Compound, Space group, System, observed, Method, Remark, Theoretical bandgap energy [eV]
tetragonal In₄NPAs₂, "I-4, no. 82", -, -, TASK, -, 0.32
cubic Pd₂MgAs, "Fm-3m, no. 225", -, -, HSE, -, 0.00
cubic CdNiCoMn, "F-43m, no. 216", -, -, GGA-PBEsol, -, 0.00
tetragonal RbKH₂F₄, "I422, no. 97", -, -, DD-r2SCANH+SOC, -, 13.02
monoclinic MoW₃S₄O₄, "Pm, no. 6", -, -, DFT-LDA, -, 0.68
tetragonal GaZn₂NaO₄, "I-42m, no. 121", biaxially strained by -1% in the (110) plane, -, HSE12, -, 3.87
tetragonal GaCuBe₂Se₄, "I-42m, no. 121", -, -, HSE, -, 2.76
rhombohedral HfTaCN, "R3m, no. 160", -, -, LDA (VWN), -, 0.00
half-Heusler CoTiAs, -, external pressure of 8 GPa, -, DD-r2SCANH, -, 1.77
rhombohedral LaCa₂N₂, "R-3m, no. 166", -, -, r2SCAN+D3(BJ), -, 0.00
PbFCl-type lanthanum fluoroselenide, "P4/nmm, no. 129", -, "band gap = 2.3 eV (powder, diffuse reflectance)", mBEEF, -, 1.87
ZrZn5, Cmmm, -, -, DFT-LDA, -, 0.00
monoclinic Cu₂MgSiS₂Te₂, "C2, no. 5", -, -, r²SCAN, -, 1.59
tetragonal GaRh₂Ti, "I4/mmm, no. 139", -, -, r²SCAN, -, 0.00
cubic Sc₂La₆SO, "Fm-3m, no. 225", -, -, HLE17, -, 0.00
HfZrTiS6, P3m1, +0.75% uniaxial strain along [11-20], -, HISS, "doubtful: the cells may differ in a second way, such as a distortion that only some of them made, so their differences needn't come from the stated change", 1.56
rhombohedral Zn₂HgCdSe₄, "R3m, no. 160", -, -, r²SCAN, -, 0.52
monoclinic LaSrN₄, "C2, no. 5", -, -, HSE, -, 0.00
monoclinic SnSi₄Ge₂C, "Pm, no. 6", biaxially strained by +2% in the (001) plane, -, HSE, -, 0.00
orthorhombic GaTa₃B₃, "Imm2, no. 44", -, -, GGA-PBEsol, -, 0.00
tetragonal dititanium carbide, "P4₂/mnm, no. 136", -, -, GGA-PBEsol, -, 0.00
tetragonal Ni₄CaGeP₂, "P4/mmm, no. 123", -, -, r2SCAN+rVV10, -, 0.00
tetragonal Bi₂Ca₂Sr₂S, "I4/mmm, no. 139", "-4.5% uniaxial deformation along [001], cell otherwise fixed", -, evGW0@r2SCAN, -, 1.17
B19′ TiNi, -, "[100], [010] shear strain component = +2.4%", "unstrained TiNi (martensite, P21/m): band gap = 0 eV (metallic, no gap)", HSE, -, 0.00